compound, space group, system, method, remark, result, experiment
α-quartz SiO2, P3221, -, RPBE, doubtful, orientationally averaged effective hole mass (harmonic average) 3.329 mₑ, -
Pb2SSe, R-3m, -, optB88-vdW, doubtful: it includes the strain energy of another functional's geometry, formation energy -0.68 eV atom⁻¹, -
B-Ta2O5, -, "neutral vacant oxygen site (Va_O) (site 1 of 3), Ta-rich limit, 28-atom supercell", r²SCAN, -, formation energy E_f 2.44 eV, -
CdZnTe2, R3m, "neutral Cd vacancy, 28-atom cell", HSEsol, -, largest local magnetic moment (spin contribution) 0.226 μ_B, -
Cd2SSe, P4/nmm, -, r²SCAN, -, lattice parameter along the a axis 3.947 angstrom; cell length c 11.12 angstrom; mass per unit volume 6.437 g/cm³; average distance from each atom to its closest neighbor 2.715 angstrom; shortest nearest-neighbor distance 2.669 angstrom, -
cubic Mg2Ge, -, -, GGA-PBE, -, G_VRH 42.99 GPa; Young's modulus E in the Hill approximation 100.4 GPa; C11 108.9 GPa; C12 21.16 GPa; C44 42.41 GPa; Hill-averaged Poisson ratio 0.168, "shear modulus 46.8 GPa (Voigt average from measured stiffnesses), C11 117.9 GPa, C12 23 GPa (single crystal, 298 K, adiabatic), C44 46.5 GPa (sound velocities)"
Y2SrB2O7, R32, -, SevenNet-0 (machine-learned potential), -, mean atomic volume 18.7 A^3/atom, -
Pd8In2Se, P4/mmm, "Sn substituting for In, 25% Sn", LDA, -, D(E) averaged from about 0.4 eV below to about 0.4 eV above E_F 0.353 states/eV per atom, -
(1 0 0) PtBaSi3 surface, I4mm, film thickness 4.4 Å, LDA, -, E_vac − E_F 3.39 eV, -
(1 0 0) WTaN2 surface, Imm2, film thickness 5.8 Å, vdW-DF, doubtful: it includes the strain energy of another functional's geometry, γ_surf 2.36 J m-2, -
Sb2SeSTe, P2/m, -, LDA, doubtful: it includes the strain energy of another functional's geometry, formation energy -0.19 eV atom⁻¹, -
(1 1 0) GaAuLi2 surface, F-43m, film thickness 4.4 Å, r²SCAN+SOC, -, D(E) averaged from about 0.2 eV below to about 0.2 eV above E_F 0.223 states/eV per atom, -
AsSbI6, R3, "2D sheet, thickness 1 layer", PBE+D3(BJ), -, E_vac − E_VBM 5.99 eV, -
NbAgK2S4, Fddd, -, MS2, doubtful: it includes the strain energy of another functional's geometry, formation energy -1.06 eV atom⁻¹, -
ZrHf2S6, R-3, "2D sheet, thickness 1 layer", optB86b-vdW, -, conduction band minimum below the vacuum level 5.34 eV, -
(1 1 0) C1b MnNiSb surface, -, film thickness 4.2 Å, GGA-PBE, -, average distance from each atom to its closest neighbor 2.433 angstrom; separation of the film's two opposite outermost atomic planes 2.354 angstrom; shortest nearest-neighbor distance 2.373 angstrom, -
Nb2O5, Pmmn, -, r²SCAN, -, mean atomic volume 14.0 A^3/atom, Nb2O5 (C2/c): volume 11.91 Å³/atom (diffraction)
(10-10) GaScN2 surface, R-3m, film thickness 4.5 Å, GGA-PBE, -, E_vac − E_F 3.02 eV, -
(0 1 0) Sb4Se3Te3 surface, C2/m, film thickness 4.1 Å, LDA, -, conduction band minimum below the vacuum level 3.73 eV, -
(1 0 0) Ga5P2As3 surface, Imm2, film thickness 5.9 Å, PBEsol+D3(BJ), -, computed VBM–CBM gap 0.31 eV, "bulk GaAs0.6P0.4 (alloy, F-43m): band gap 1.91 eV (300 K)"
(1 0 0) TiAsTe surface, Immm, film thickness 3.5 Å, LDA, -, E_vac − E_F 4.63 eV, -
(1 1 0) tetragonal GaAgS2 surface, -, film thickness 6.1 Å, PBE0@PBE, -, conduction band minimum below the vacuum level 3.39 eV, -
Co3FeNi2P4, Pm, -, GGA-PBE, -, D(E) averaged from about 0.4 eV below to about 0.4 eV above E_F 0.403 states/eV per atom; spin polarization ratio near the Fermi energy -20.54 %; largest local magnetic moment (spin contribution) 0.634 μ_B, -
Sc3In2N5, C2/m, -, SevenNet-l3i5 (machine-learned potential), -, G_VRH 93.37 GPa; Young's modulus E in the Hill approximation 239.0 GPa, -
GaInSeTe, Cm, "2D sheet, thickness 1 layer", r²SCAN+D3(BJ), doubtful: it includes the strain energy of another functional's geometry, formation energy -0.36 eV atom⁻¹, -
Ga2NiS4, P-3m1, "2D sheet, 2 ML", PBE+D2, not the ground state; doubtful, E_vac − E_F 4.40 eV, -
Bi2STe2, -, 2D sheet, revPBE+D3(BJ), -, E_vac − E_VBM 5.31 eV, -
HfMnGe, P-62m, -, r²SCAN, -, D(E) averaged from about 0.2 eV below to about 0.2 eV above E_F 0.334 states/eV per atom; spin polarization ratio near the Fermi energy 44.88 %; largest local magnetic moment (spin contribution) 3.092 μ_B, -
Ga5As4Sb, Cm, "phosphorus at the arsenic position (P_As) (site 3 of 4), 1/12 substitution", MACE-MPA-0 (machine-learned potential), -, energy of substitution -0.15 eV, -
4H-SnS2, -, -, LDA, -, mean atomic volume 21.8 A^3/atom, -
ZnCdCl4, C2/m, "2D sheet, 2 ML", HSE06@PBE, -, computed VBM–CBM gap 5.22 eV, -
CdCl2, R-3m, "sheet, 1 layer", PBEsol+D3, -, E_vac − E_VBM 8.04 eV, -